DFT results

tetragonal Sc3In2N5 in I4/mmm / PBEsol / cell volume per atom 11.8 Å^3/atom
rhombohedral Hg2AsI in R-3m / PET-MAD-S 1.6 (machine-learned potential) / cell volume per atom 27.7 Å^3/atom
InN in P-6m2 / GFN1-xTB (tight binding) / cell volume per atom 15.2 Å^3/atom [observed: InN (P63mc): volume = 15.39 Å³/atom (diffraction)]
ZrTaC2 in P4/mmm / PBEsol / cell volume per atom 11.7 Å^3/atom
CsCl-type CuPd / AM05 / cell volume per atom 12.8 Å^3/atom [observed: volume = 13.34 Å³/atom (diffraction)]
orthorhombic AgCu2Sn in Amm2 / PBEsol / cell volume per atom 15.4 Å^3/atom
orthorhombic Mg3AsBi in Cmme, pressurized to 2 GPa / PBE / cell volume per atom 26.0 Å^3/atom
CdI2-type magnesium dibromide in P-3m1, (0001) biaxial strain, ε = +1% / PBE+D3(BJ) / cell volume per atom 26.7 Å^3/atom
rhombohedral ScAlAs2 in R-3m / PET-OMAD-S (machine-learned potential) / cell volume per atom 19.0 Å^3/atom
PAsO4 in Pnma, -2.4% biaxial strain in the (001) plane / r2SCAN+rVV10 / cell volume per atom 12.2 Å^3/atom [observed: unstrained PAsO4 (Pnma): volume = 12.71 Å³/atom (diffraction)]
K2TaBiS6 in P4/mmm / SevenNet-0 (machine-learned potential) / cell volume per atom 26.7 Å^3/atom
trigonal Al2GaP2As in P3m1, (10-10) biaxial strain, ε = +1.5% / GFN1-xTB (tight binding) / cell volume per atom 22.4 Å^3/atom